PBE+D3(BJ) gives MoPtS4 (P-3m1) a density of states within about 0.4 eV of the Fermi energy of 0.352 states/eV per atom.
As measured, unstrained Cs2O (R-3m) has a smallest direct gap of 2.2 eV (powder, 4.2 K, optical absorption). GGA-PBEsol predicts that anti-CdCl2-type dicesium oxide ((0001) plane strained biaxially by -2.4%) has a theoretical lowest direct bandgap of 1.504 eV.